Computed values

We ran PET-OMAD-S (machine-learned potential) on In3PSb2 (P3m1) (remark: without LO-TO splitting) and found that its highest zone-center phonon is 291 cm-1. We ran RPBE on Mg2Cr2P2BrCl (Cmm2) and found that its density of states within about 0.4 eV of the Fermi level is 0.370 states/eV per atom, its spin polarisation near the Fermi level is 99.73 % and its largest spin moment on one atom is 3.334 μB. We ran GGA-PBEsol on rocksalt europium monoxide(110) surface (film thickness 7.0 Å) and found that its largest spin moment on one atom is 6.536 μB. We ran r2SCAN+rVV10 on Ir substituting for Pt in PtAs2 (Pa-3) (1 in 8) (remark: doubtful: it includes the strain energy of another functional's geometry) and found that its substitution energy is 0.37 eV. We ran DFT-LDA on a (0001)-oriented film of MgO (magnesium oxide) (≈11 Å thick, Mg → Zn substitution at the outermost Mg sites) and found that its electron affinity is 3.95 eV. We ran PET-OMat-S (machine-learned potential) on Ta2Nb2CN3 (P3m1) and found that its formation energy is -0.96 eV/atom. We ran HSE06@PBE on a nanosheet of Sb4Te5Se and found that its theoretical band gap is 1.21 eV. When SrPbZrTiO6 (Pmm2) is calculated with GGA-PBE, the theoretical band gap is 2.35 eV. When the neutral point defect V_Ti in B27 titanium monosilicide (32-atom supercell) is calculated with r²SCAN, the density of states within about 0.4 eV of the Fermi level is 0.462 states/eV per atom. We ran GGA-PBEsol on the point defect Cu_Mn in MgMnSeTe (Pm) (substituted fraction x = 1/8) and found that its lattice constant a is 6.851 Å, its lattice constant b is 3.964 Å, its lattice constant c is 6.885 Å, its mean distance from the doped site to its 6 nearest neighbours is 2.599 Å and its change in volume per atom is 0.675 %. We ran r2SCAN+rVV10 on FeCoB(110) surface (Fmmm) (film thickness 7.1 Å) and found that its density of states within about 0.2 eV of the Fermi level is 0.598 states/eV per atom, its spin polarisation near the Fermi level is -42.85 % and its largest spin moment on one atom is 2.953 μB. When the point defect Sb_Se (next to 3 W) in WTaSe2Te2 (P3m1) (substituted fraction x = 1/8) is calculated with r²SCAN (remark: doubtful), the density of states within about 0.4 eV of the Fermi level is 0.464 states/eV per atom. We ran SevenNet-l3i5 (machine-learned potential) on the point defect As_Te (4-fold site) in NaAlTe2 (Amm2) (substituted fraction x = 1/18) (remark: doubtful: it includes the strain energy of another functional's geometry) and found that its substitution energy is 0.16 eV. We ran GGA-PBEsol on MoReS2Te2(110) surface (Imm2) (film thickness 10.0 Å) and found that its mean distance to the nearest neighbour is 2.449 Å, its distance between the film's outermost nuclei is 9.159 Å and its shortest distance between two atoms is 2.273 Å. We ran RPBE on antifluorite lithium selenide(110) surface (film thickness 12.8 Å) and found that its ionization potential is 4.97 eV. When the neutral point defect V_Al in Ga3AlAs4 (R3m) (32-atom simulation cell, with respect to the elemental phases) is calculated with GGA-PBE (remark: doubtful: it includes the strain energy of another functional's geometry), the formation energy is 3.37 eV. We ran r²SCAN on MnCoO3 (R-3) (remark: not the ground state) and found that its largest spin moment on one atom is 2.982 μB. When the (0001) surface of Pt2Ni (P-3m1) (6.5 Å film) is calculated with SevenNet-l3i5 (machine-learned potential), the surface energy is 1.06 J/m2. When CoNiAl2(001) surface (P21) (film thickness 4.6 Å) is calculated with r²SCAN, the work function is 4.41 eV. We ran DFT-LDA on a neutral Ru vacancy in B2 RuAl (Pm-3m) (32-atom cell) and found that its density of states within about 0.4 eV of the Fermi level is 0.718 states/eV per atom. When Sn3SSe5 (R3) is calculated with GLLB-SC, the electron effective mass is 0.30 m_e. We ran PBE+D3(BJ) on a sheet of WMoO4 (Cm) (1 layer) and found that its formation energy is -1.83 eV/atom. When RuIr(110) surface (P4/mmm) (film thickness 7.7 Å) is calculated with GGA-PBE, the mean distance to the nearest neighbour is 2.605 Å, the distance between the film's outermost nuclei is 5.595 Å and the shortest distance between two atoms is 2.597 Å. We ran GGA-PBE on TiWSi4(110) surface (F222) (film thickness 8.2 Å) and found that its mean distance to the nearest neighbour is 2.489 Å, its distance between the film's outermost nuclei is 7.383 Å and its shortest distance between two atoms is 2.431 Å. We ran GGA-PBE on Li2PdO2(010) surface (Immm) (film thickness 5.7 Å) and found that its ionization potential is 4.20 eV. When Ba substituting for Sr in SrZrO3 (Pnma) (1 in 8) is calculated with GGA-PBEsol, the lattice constant a is 5.825 Å, the lattice constant b is 8.189 Å, the lattice constant c is 5.788 Å, the mean distance from the doped site to its 8 nearest neighbours is 2.791 Å and the change in volume per atom is 0.998 %. When the neutral point defect V_Nb in YNbO4 (yttrium niobate) (P21) (24-atom supercell) is calculated with HSE06@PBE, the theoretical gap between filled and empty levels is 2.474 eV, the net spin moment of the cell is 3 μB and the largest spin moment on one atom is 0.383 μB. We ran LAK on the neutral point defect V_C in Ti2HfCN2 (P-3m1) (24-atom simulation cell, with respect to the elemental phases) (remark: doubtful: it includes the strain energy of another functional's geometry) and found that its formation energy is 1.60 eV. When Mo2VS4Se2 (Cm) is calculated with PBE+D3(BJ), the volume is 17.6 Å³/atom. When alpha-magnesium is calculated with GGA-PBEsol, the volume is 22.4 Å³/atom. In experiments on it, the volume is 23.79 Å³/atom (diffraction). We ran r²SCAN on a neutral Ag vacancy in Li2AgIn (F-43m) (32-atom cell) and found that its density of states within about 0.4 eV of the Fermi level is 0.322 states/eV per atom. When Mn2AlAs(100) surface (P21) (film thickness 14.1 Å) is calculated with DFT-LDA (remark: doubtful: it includes the strain energy of another functional's geometry), the surface energy is 1.93 J/m2.